Computed values

When MnB2 (P6/mmm) is measured, the volume is 7.92 Å³/atom (diffraction). optB88-vdW predicts that MnB2 (space group P6/mmm) has a volume of 7.7 A^3/atom. DFT-r2SCAN gives Ba2UMnO6 (space group Fm-3m) (remark: doubtful: the cell is unstable against strain in DFT) an arithmetic mean of the Voigt and Reuss shear moduli of 55.50 GPa, a Hill Young's modulus EH of 143.7 GPa, an elastic modulus C11 of 182.9 GPa, an elastic modulus C12 of 83.47 GPa, an elastic modulus C44 of 59.73 GPa and a VRH Poisson's ratio of 0.295.